DFT results

[r2SCANh] zircon-type VYbO4: calculated electronic band gap = 3.2 eV [experimental value: optical gap 3.79 eV (at an unstated temperature, by optical absorption, on a single crystal)]
[PBE0] CuCsS6 [P-1, #2], after r2SCAN+rVV10 structural relaxation: calculated electronic band gap = 2.6 eV [experimental value: band gap 2.2 eV]
[AM05] tetragonal MgF2: calculated electronic band gap = 7.0 eV [experimental value: band gap 12.0 eV]
[HSE06+D3] NiLiPO4 [Pnma, #62] (remark: D3 may have made this false): calculated electronic band gap = 5.6 eV [experimental value: optical gap 5.1 eV (powder, main absorption edge in diffuse reflectance)]
[r2SCAN0] ZnCa2Si2O7 [P-42_1m, #113]: calculated electronic band gap = 7.1 eV
[CAM-B3LYP] Mo3Ni2O8 [P6_3mc, #186], based on the r²SCAN + U crystal structure: calculated electronic band gap = 5.9 eV [experimental value: band gap 1.7 eV (polar hexagonal A2Mo3O8 (kamiokite type), single crystal, optical transmittance)]
[r2SCAN0] calciotantite (Ta4CaO11): calculated electronic band gap = 6.3 eV [experimental value: band gap 4.4 eV (powder)]
[DFT-HSE06] CaMg2Bi2 [P-3m1]: calculated electronic band gap = 1.1 eV
[G0W0@r2SCAN] SnBaS2 [P2_1/c, #14], after r2SCAN+rVV10 structural relaxation: calculated electronic band gap = 2.8 eV [experimental value: band gap 2.4 eV (monoclinic)]
[HSE06+D3] V3BiPb3O12 [Cc, #9]: calculated electronic band gap = 3.8 eV
[HSEsol] zinc-blende InSb [F-43m]: calculated electronic band gap = 0.4 eV [experimental value: band gap 0.18 eV (zincblende, 298 K)]
[DFT-HSE06] C-type Dy2O3, using the r²SCAN-relaxed structure (remark: 4f levels left out): calculated electronic band gap = 5.5 eV [experimental value: band gap 5.0 eV]
[DFT-HSE06] monoclinic KClO3 [P2_1/m, #11]: calculated electronic band gap = 7.4 eV [experimental value: band gap 8.0 eV (reflection and photoemission yield spectra)]
[r2SCAN0] SrMgF4 [P21], on the r2SCAN structure: calculated electronic band gap = 10.3 eV
[r2SCAN0] BiPS4 [Ibca]: calculated electronic band gap = 3.4 eV
[G0W0@PBE] InSmBa2Se5 [Cmc2_1, #36], after r2SCAN+rVV10 structural relaxation (remark: 4f levels left out): calculated electronic band gap = 2.2 eV